First-principles data

La5Se4S (110) surface (I4/mmm, #139), d_slab = 9.0 Å by DFT-HSE06 (remark: doubtful) => DOS within ~0.2 eV of E_F 0.298 states/eV per atom
silver zinc tin sulfide (Ag2ZnSnS4) (I-42m, #121) by DFT-r2SCAN => cell parameter a 5.484 Å, length of lattice vector c 12.18 Å; vs experiment: a = 5.786, c = 10.829 Å (pirquitasite, stannite type)
D019 Mg3Y (P63/mmc), Al substituting for Mg, 1 in 18 by PET-OMat-S (machine-learned potential) => substitution energy E_sub -0.47 eV
HfZn3Al2Ga intermetallic (C2/m, #12) by HSEsol => volume per atom 17.7 A^3/atom
Ta3Nb3Pt2 intermetallic (R32, #155) by DFT-PBEsol => volume per atom 16.9 A^3/atom
Ru3Co2Ni2 intermetallic (R-3m, #166) by DFT-PBEsol => bulk modulus 264 GPa
CdHg2SeTe2 (010) surface (Cmc21, #36), d_slab = 3.9 Å by r2SCAN+D4 => ionization potential 5.39 eV
VCr2Mn3 intermetallic (P4/mmm, #123), (110) facet, d_slab = 9.9 Å by DFT (LDA) => E_vac − E_F 5.03 eV
Ti2Ta2Ge3Si5 (C2), neutral Ti vacancy (next to 4 Ge, 6 Si and 4 Ta), 24-atom cell by r2SCAN+SOC => DOS within ~0.4 eV of E_F 0.288 states/eV per atom
LaFeCoB2 (lanthanum iron cobalt boride) (I-4m2, #119), neutral Fe-on-Co antisite defect (Fe(Co)), 25-atom host supercell, chemical potentials taken from the elemental phases by optB88-vdW (remark: doubtful: it includes the strain energy of another functional's geometry) => formation enthalpy 0.47 eV
HfZr2PtTe8 (hafnium zirconium platinum telluride) (P3m1, #156) by r2SCAN+D3(BJ)+SOC => DOS within ~0.4 eV of E_F 0.242 states/eV per atom
Cu2HfS3 (copper hafnium sulfide) (P21/m, #11) by DFT-r2SCAN => mean nearest-neighbor distance d_NN(S) 2.268 Å
WRh (P4/mmm), (110) surface, 9.7 Å film by PBEsol+DMFT => largest persistent d-electron local moment in the paramagnet 0.080 μB, max. d-shell μ_inst 1.278 μB, mass enhancement factor 1.056
Ag3VSSe3 (R3m), P substituting for S, 1 in 4 by vdW-DF2 (remark: doubtful) => substitution energy E_sub 1.38 eV
Ga2TeSe (P63mc), sheet, 2 layers by DFT (LDA) => theoretical min. direct gap 0.797 eV; vs experiment: GaTe0.5Se0.5 (alloy, monoclinic, C2/m): band gap 1.8 eV (nanostructure, photoluminescence)
Pd4Cu3Sn2 intermetallic (C2/m, #12) by DFT-PBEsol => volume per atom 14.7 A^3/atom
TaNb2AlB8 (tantalum niobium aluminum boride) (P6/mmm, #191) by DFT-PBEsol => DOS within ~0.4 eV of E_F 0.244 states/eV per atom
Ba2PtPd (P21/m) by MACE-MPA-0 (machine-learned potential) => volume per atom 31.3 A^3/atom
Lu2GeSiO7 (Cm), neutral Cu interstitial, 33-atom cell by DFT-HSE06 (remark: doubtful) => theoretical largest eigenvalue gap in the neighborhood of the Fermi level 2.182 eV
YSc4AlN6 (yttrium scandium aluminum nitride) (C2/m, #12), (100) facet, d_slab = 4.7 Å by mTASK => E_vac − E_F 1.92 eV
Pt6Ni5P (platinum nickel phosphide) (Immm, #71) by HSE12s => theoretical bandgap energy 0.00 eV
Y3PS2 (P-3m1) by DFT-PBEsol => E_form -2.03 eV per atom
BaAuIn2Si (I4mm) by DFT-HSE06 (remark: doubtful: it includes the strain energy of another functional's geometry) => E_form -0.49 eV per atom
Cr2Pt6B (Fm-3m) by DFT-r2SCAN => highest spin moment of any atom 3.633 μB, Hill-averaged Poisson ratio 0.388, aggregate compressional wave velocity V_P 4.240 km s⁻¹, transverse sound velocity v_t of the polycrystalline aggregate 1.814 km s⁻¹, Debye temperature from elastic constants 250.4 K